rev-vdW-DF2 run on TiMo3S2Se4Te2 (P3m1) finished: average DOS within approximately ±0.4 eV of the Fermi level = 0.326 states/eV per atom, spin polarization P close to the Fermi level = 3.03 %, maximum site-projected spin moment = 0.181 μ_B
PET-OMat-S (machine-learned potential) run on InGe (F4̄3m, cubic) (remark: without LO-TO splitting) finished: highest-frequency Γ mode without LO–TO splitting = 136 cm-1
GGA-PBEsol run on C1b MnPtSn finished: average DOS within approximately ±0.2 eV of the Fermi level = 0.635 states/eV per atom, mean carrier speed at the Fermi energy = 5.051 10⁵ m/s, spin polarization P close to the Fermi level = -20.78 %, shear modulus (VRH average) = 29.66 GPa, E_Hill = 82.33 GPa, elastic stiffness constant C11 = 153.4 GPa
PET-MAD-S 1.6 (machine-learned potential) run on Ag2Mo2O7 (P-1), +1% biaxial strain in the (100) plane finished: mean atomic volume = 13.7 A^3/atom; vs experimental value: unstrained Ag2Mo2O7 (P-1): volume = 13.37 Å³/atom (diffraction)
r²SCAN run on Hf₃Si₅Ge (C2, monoclinic), in the Ti₃Si₅Ge lattice finished: average nearest-neighbor distance ⟨dNN⟩ = 2.562 Å, mean distance d_avg of the 10 nearest atoms from the Hf site = 2.686 Å
GGA-PBEsol run on Nb₂VPt (P4₂/mmc, tetragonal), spin-paired calculation finished: a-axis length = 5.042 Å, unit-cell parameter c = 4.990 Å, mass density = 11.30 g/cm^3, average nearest-neighbor distance ⟨dNN⟩ = 2.572 Å
LAK run on Pt₂Si₃ (P6₃/mmc, hexagonal), +1% (101̄0) biaxial strain finished: average DOS within approximately ±0.2 eV of the Fermi level = 0.249 states/eV per atom
HLE17 run on ZrIrCuAl (F4̄3m, cubic) finished: reflectance at 589 nm = 52.00 %, real part of the complex refractive index at 589 nm = 4.000, Im(ñ) at 589 nm = 2.887, real part of the complex refractive index at 193 nm = 1.320, Im(ñ) at 193 nm = 2.538